According to r2SCAN+rVV10, Ra(OH)2·3H2O (space group Pnma) has an atomic volume of 9.3 Å³ per atom. At the r2SCAN level, monoclinic La₃Zn₄Ga₂ (space group C2/m) shows an atomic volume of 23.3 Å³ per atom. At the r2SCAN+rVV10 level, Cs2RbCd2Cl7 (space group I4/mmm) shows an atomic volume of 30.5 Å³ per atom. According to r2SCAN, Mg4Pt2Zn (space group R-3m) has an atomic volume of 17.6 Å³ per atom. According to r2SCAN+rVV10, cubic Cs₂HgSnCl₆ (space group Fm3̄m) has an atomic volume of 31.3 Å³ per atom. According to r2SCAN, monoclinic Na₂ZnB₆O₁₁ (space group C2/c) has an atomic volume of 10.5 Å³ per atom. According to r2SCAN, orthorhombic samarium oxyfluoride (SmOF) (space group Pnma) has an atomic volume of 13.2 Å³ per atom. At the r2SCAN+rVV10 level, trigonal KNaPdCl₆ (space group P312) shows an atomic volume of 27.7 Å³ per atom. At the r2SCAN level, tetragonal MnPd₁₄Al (space group P4/mmm) shows an atomic volume of 14.8 Å³ per atom. According to r2SCAN, orthorhombic Zr₃CBi (space group Cmcm) has an atomic volume of 19.5 Å³ per atom. At the r2SCAN level, orthorhombic NaTlSiO₄ (space group Pnma) shows an atomic volume of 12.9 Å³ per atom. At the r2SCAN level, trigonal NiCuAs₂ (space group P3̄m1) shows an atomic volume of 15.0 Å³ per atom. According to r2SCAN, Nb5GaB2 (space group I4/mcm) has an atomic volume of 14.5 Å³ per atom. At the r2SCAN level, monoclinic Ga₂AlCrS₆ (space group C2/c) shows an atomic volume of 18.9 Å³ per atom. At the r2SCAN level, MgTaPt2 (space group P4/mmm) shows an atomic volume of 15.8 Å³ per atom. According to r2SCAN+rVV10, BiTiO3Cl (space group C2/m) has an atomic volume of 15.8 Å³ per atom. At the r2SCAN level, FrP3O8 (space group P-3) shows an atomic volume of 14.2 Å³ per atom. At the r2SCAN+U level, tetragonal NiPdTeO₆ (space group P4₂nm) shows an atomic volume of 10.7 Å³ per atom. According to r2SCAN, phenakite-type lithium selenate has an atomic volume of 12.5 Å³ per atom. In the lab, Li2SeO4 (R-3) shows a volume of 12.41 Å³/atom (diffraction). According to r2SCAN, cubic LiMgPtSn (space group F4̄3m) has an atomic volume of 16.7 Å³ per atom. Experimentally, it has a volume of 16.36 Å³/atom (diffraction). According to r2SCAN+U, orthorhombic NaUO₂Br₂ (space group Amm2) has an atomic volume of 25.6 Å³ per atom. According to r2SCAN+rVV10, monoclinic C₁₄H₁₀O₆U (space group C2/m) has an atomic volume of 10.5 Å³ per atom. In experiments on it, the volume is 11.34 Å³/atom (296 K, diffraction). At the r2SCAN level, tetragonal HfRh₅Si (space group P4/mmm) shows an atomic volume of 14.8 Å³ per atom. At the r2SCAN level, tetragonal Y₂Ir₅P₂ (space group P4/mmm) shows an atomic volume of 16.1 Å³ per atom. According to r2SCAN+U, CaLaFeCrO6 (space group Pc) has an atomic volume of 11.4 Å³ per atom. According to r2SCAN, rhombohedral CaRh₆Se₈ (space group R3̄) has an atomic volume of 19.8 Å³ per atom. According to r2SCAN, Sr5Pa3O12 (space group P-62m) has an atomic volume of 16.2 Å³ per atom. According to r2SCAN, orthorhombic La₂NbO₅ (space group Pnma) has an atomic volume of 16.0 Å³ per atom. According to r2SCAN, monoclinic Mg₅Ag₂Ga₅ (space group C2/m) has an atomic volume of 18.9 Å³ per atom. According to r2SCAN, monoclinic BaCu₃Zn₉ (space group C2/m) has an atomic volume of 15.9 Å³ per atom. At the r2SCAN+rVV10 level, rhombohedral CsRb₂SbI₆ (space group R3) shows an atomic volume of 51.2 Å³ per atom. According to r2SCAN+U, orthorhombic ZnCoGeO₄ (space group Cmcm) has an atomic volume of 11.0 Å³ per atom.